DFT results

Q: What does PBE give for B2 SiRu?
A: The cell volume per atom is 12.7 A^3/atom.

Q: What does SevenNet-l3i5+D3(BJ) (machine-learned potential) give for CsRb5Au2Ge8 (space group Pmm2) ((001) biaxial strain, ε = -1.6%)?
A: The cell volume per atom is 31.8 A^3/atom.

Task: estimate the PBE result for LaMgGe (space group I4_1md).
Answer: cell volume per atom 26.1 A^3/atom

Task: estimate the SevenNet-0 (machine-learned potential) result for BaPbHf2O6 (space group P4/mmm).
Answer: cell volume per atom 14.6 A^3/atom

Task: estimate the RPBE result for RuCuAl (space group F-43m) ((111) biaxial strain, ε = +3%).
Answer: cell volume per atom 15.7 A^3/atom

Task: estimate the optB88-vdW result for tantalum digermanide (space group P6_222) ([0001] axis strained uniaxially by +3%).
Answer: cell volume per atom 17.0 A^3/atom
When unstrained TaGe2 (P6222) is measured, the volume is 15.79 Å³/atom (diffraction).

Q: What does PBE give for InGaPAs (space group Pmm2) ((100) biaxial strain, ε = -1%)?
A: The cell volume per atom is 24.7 A^3/atom.

Task: estimate the PET-MAD-S 1.6+D3(BJ) (machine-learned potential) result for sinoite (disilicon dinitride oxide) ([100] axis strained uniaxially by +2.4%).
Answer: cell volume per atom 11.9 A^3/atom
When unstrained Si2N2O (Cmc21) is measured, the volume is 11.82 Å³/atom (diffraction).

Q: What does rev-vdW-DF2 give for hexagonal GeSb4Te7 (space group P-3m1) (+3% biaxial strain in the (0001) plane)?
A: The cell volume per atom is 32.5 A^3/atom.

Task: estimate the PBEsol result for SnWO5 (space group Pmc21) (-2% uniaxial strain along [001]).
Answer: cell volume per atom 15.7 A^3/atom

Task: estimate the PBE result for InLiO (space group P4/mmm).
Answer: cell volume per atom 13.8 A^3/atom

Task: estimate the PET-OMat-S (machine-learned potential) result for GeAs2S2Te2 (space group Cm) (under 2 GPa pressure).
Answer: cell volume per atom 25.4 A^3/atom

Task: estimate the SevenNet-l3i5 (machine-learned potential) result for Sr2TiMnO6 (space group P4/mmm) (+0.8% biaxial strain in the (001) plane) (remark: not the ground state).
Answer: cell volume per atom 12.1 A^3/atom

Task: estimate the PBEsol result for KF (space group Fm-3m) (+1.5% uniaxial strain along [111]).
Answer: cell volume per atom 18.8 A^3/atom
In the lab, unstrained KF (Fm-3m) shows a volume of 19.11 Å³/atom (diffraction).

Task: estimate the PET-OMat-S (machine-learned potential) result for Sc2InAlN4 (space group R-3m) ([0001] axis strained uniaxially by -2%).
Answer: cell volume per atom 11.0 A^3/atom

Task: estimate the PBE result for Pb2GeTe3 (space group P3m1).
Answer: cell volume per atom 33.4 A^3/atom

Q: What does r2SCAN give for C15 YIr2 (space group Fd-3m) (-1% biaxial strain in the (001) plane)?
A: The cell volume per atom is 17.7 A^3/atom.
Experimentally, unstrained YIr2 (Fd-3m) has a volume of 17.75 Å³/atom (diffraction).

Q: What does LDA give for Pb2ZrTiO6 (space group Pmm2) (+1% biaxial strain in the (010) plane)?
A: The cell volume per atom is 13.3 A^3/atom.

Task: estimate the SCAN result for Ga2NP (space group P-4m2).
Answer: cell volume per atom 15.5 A^3/atom

Q: What does PBEsol give for W3Ti (space group Cmmm)?
A: The cell volume per atom is 15.7 A^3/atom.

Task: estimate the PBEsol+D3 result for zinc-blende HgSe (space group F-43m) (+2.4% biaxial strain in the (001) plane).
Answer: cell volume per atom 28.2 A^3/atom
Experiment gives unstrained HgSe (F-43m) a volume of 27.98 Å³/atom (diffraction).

Q: What does PBE+D3(BJ) give for LiNbNCl (space group P-6m2) ((0001) biaxial strain, ε = +2.4%)?
A: The cell volume per atom is 13.2 A^3/atom.

Q: What does PBEsol give for Ge7Si (space group P3m1) ([11-20] axis strained uniaxially by -0.75%)?
A: The cell volume per atom is 22.4 A^3/atom.

Task: estimate the rev-vdW-DF2 result for CdI2-type tin diselenide (under 3 GPa pressure).
Answer: cell volume per atom 24.3 A^3/atom
Experiment gives SnSe2 (P-3m1) at ambient pressure a volume of 25.73 Å³/atom (diffraction).

Task: estimate the PET-OMat-S (machine-learned potential) result for PbZn4Se5 (space group I4/mmm).
Answer: cell volume per atom 22.0 A^3/atom

Task: estimate the PBEsol result for CsLaAu4O8 (space group I-4).
Answer: cell volume per atom 14.8 A^3/atom

Task: estimate the PBEsol result for CdZnW2O8 (space group P2) (under 20 GPa pressure).
Answer: cell volume per atom 10.6 A^3/atom

Task: estimate the PET-MAD-S 1.6 (machine-learned potential) result for MgZn4O5 (space group Imm2).
Answer: cell volume per atom 11.8 A^3/atom

Task: estimate the PBEsol result for BST50 (space group Fm-3m) ((001) biaxial strain, ε = -0.75%).
Answer: cell volume per atom 12.1 A^3/atom

Q: What does PBE give for WGeSi (space group Amm2) ([010] axis strained uniaxially by +2%)?
A: The cell volume per atom is 14.8 A^3/atom.

Q: What does LDA give for Sn2Mo2SSe7 (space group P3m1)?
A: The cell volume per atom is 21.6 A^3/atom.

Q: What does PET-MAD-S 1.6 (machine-learned potential) give for W3MoO12 (space group Pmm2)?
A: The cell volume per atom is 14.0 A^3/atom.